DFT results

1. TaTiRu2 (space group P4/mmm, #123): LAK density of states within about 0.2 eV of the Fermi level 0.601 states/eV per atom, mean Fermi velocity 3.438 10⁵ m/s
2. Ba6AgIn (space group P-6m2, #187): DFT (PBEsol) lattice constant a 8.030 Å, density 5.229 g/cm³, longest distance from In to its first shell of neighbours 4.018 Å
3. ZrWO5 (space group I4mm, #107): optB88-vdW volume 19.8 Å³ per atom
4. lanthanum gallate (space group Imma, #74), +0.75% biaxial strain in the (010) plane: PET-MAD-S 1.6 (machine-learned potential) energy relative to the unstrained cell 1.332 meV/atom, mean in-plane stress, positive in tension 2.366 GPa
5. SiGeO4 (space group Cmmm), -2.25% biaxial strain in the (001) plane: DFT (PBEsol) lowest optical phonon at the zone centre (negative if imaginary) 174.2 cm⁻¹, mean electronic relative permittivity 3.838, long-wavelength refractive index (mean over directions) 1.959
6. InGaAlSb3 (space group Imm2), +1.5% shear strain between [010] and [100]: DFT (PBEsol) lowest optical phonon at the zone centre (negative if imaginary) 41.43 cm⁻¹
7. Pb2GaNbO6 (space group P4/mmm): HSE06@PBE computed band gap 2.85 eV
8. InS, sheet, +3% biaxial strain in its plane: DFT (r2SCAN) ionization energy 6.47 eV
9. CdZn3S2Se2 (space group R3m, #160), +2.4% biaxial strain in the (11-20) plane, other dimensions held: DFT (r2SCAN) computed smallest direct gap 1.518 eV
10. CeNi4Sn (space group Cmmm, #65): MACE-MPA-0 (machine-learned potential) bulk modulus 127 GPa
11. VGeSi (space group Fdd2), +0.75% uniaxial strain along [100]: DFT (PBEsol) density of states within about 0.2 eV of the Fermi level 0.640 states/eV per atom, energy relative to the unstrained cell 0.703 meV/atom, uniaxial stress, positive in tension 2.173 GPa
12. Cs2AgYBr6 (space group I4/mmm, #139): DFT (PBEsol) lattice constant a 7.845 Å, lattice constant c 11.09 Å, density 4.585 g/cm³, mean distance to the nearest neighbour 2.993 Å
13. LiBiBr4, sheet, -0.5% biaxial strain in its plane: DFT (LDA) (remark: doubtful) hole mass (harmonic mean over directions) 0.956 m_e
14. MgZnO2 (space group P3m1), -2% uniaxial strain along [0001]: HSE06@PBE computed band gap 3.51 eV; vs experimental value: Mg0.5Zn0.5O (alloy): band gap = 4.5 eV (film)
15. zirconium diselenide, sheet, -1.2% uniaxial strain along a shortest lattice vector: GFN1-xTB (tight binding) lowest optical phonon at the zone centre (negative if imaginary) 113.2 cm⁻¹
16. Ca2TiVO6 (space group P4/mmm), on the lattice of Sr2TiVO6: DFT (PBEsol) density of states within about 0.2 eV of the Fermi level 0.262 states/eV per atom, spin polarisation near the Fermi level 39.41 %, largest spin moment on one atom 0.428 μB
17. Cu2ZrP2 (space group P-3m1), +2.4% uniaxial strain along [0001], other dimensions held: DFT (PBEsol) (remark: doubtful) uniaxial stress, positive in tension 5.818 GPa
18. rocksalt vanadium monocarbide (space group Fm-3m, #225): DFT (PBEsol) volume 8.8 Å³ per atom; vs experimental value: volume = 9.14 Å³/atom (diffraction)
19. zincblende gallium(III) nitride: optB88-vdW shear modulus (Hill average) 100.4 GPa, Young's modulus (Hill average) 251.5 GPa, elastic constant C11 249.4 GPa, elastic constant C12 129.8 GPa, elastic constant C44 142.0 GPa; vs experimental value: C11 = 285 GPa (4.7 K, picosecond acoustics); GaN (F-43m): Young's modulus = 293 GPa (film, Berkovich nanoindentation), C12 = 149 GPa (film, 515 nm, 295 K, surface Brillouin scattering), C44 = 157.7 GPa (film, 515 nm, 295 K, surface Brillouin scattering); GaN (P63mc): shear modulus = 118 GPa
20. BaB2S4 (space group Cc), -1.2% biaxial strain in the (100) plane: PBEsol+D3 volume 19.8 Å³ per atom; vs experimental value: unstrained BaB2S4 (Cc): volume = 20.99 Å³/atom (diffraction)
21. diamond cubic tin: DFT (r2SCAN) (remark: without LO-TO splitting) highest zone-center phonon 191 cm⁻¹; vs experimental value: Sn (diamond cubic (alpha-Sn), Fd-3m): highest zone-centre phonon = 198 cm⁻¹ (film, 300 K, Raman spectroscopy)
22. tetragonal PbTiO3 (space group P4mm), +0.75% uniaxial strain along [110]: DFT (PBE) computed smallest direct gap 2.922 eV
23. Cu2InGaSe4 (space group I-4): DFT (PBEsol) volume 22.8 Å³ per atom
24. Hf2ZrS6 (space group P-3m1), -0.75% uniaxial strain along [1-100]: r²SCAN+D3(BJ) (remark: without LO-TO splitting) highest zone-center phonon 358 cm⁻¹
25. MnP-type nickel monosilicide (space group Pnma, #62), -1.6% biaxial strain in the (010) plane: DFT (PBEsol) (remark: doubtful) energy relative to the unstrained cell 3.249 meV/atom
26. Cs3CdBr5 (space group I4/mcm): SevenNet-0 (machine-learned potential) volume 43.7 Å³ per atom; vs experimental value: volume = 40.29 Å³/atom (diffraction)
27. 4H-elemental silver, started as P63/mmc: DFT (LDA) (remark: doubtful) mean Fermi velocity 13.73 10⁵ m/s, energy relative to the fcc structure 1.42 meV/atom
28. Cd2TiSnO6 (space group R3, #146), +2% biaxial strain in the (0001) plane: GLLB-SC electron effective mass 0.38 electron masses
29. WRuO4 (space group Cmmm, #65), +1.2% biaxial strain in the (001) plane: DFT (r2SCAN) computed band gap 0.00 eV
30. ScGa2AlO6 (space group R3), on the lattice of ScIn2AlO6: DFT (PBEsol) electron effective mass 0.30 electron masses
31. Nb3TaO8 (space group C222), +1% biaxial strain in the (100) plane: PET-OMat-S (machine-learned potential) volume 12.7 Å³ per atom
32. γ-C2S, -3% biaxial strain in the (001) plane: DFT (PBEsol) electron effective mass 0.55 electron masses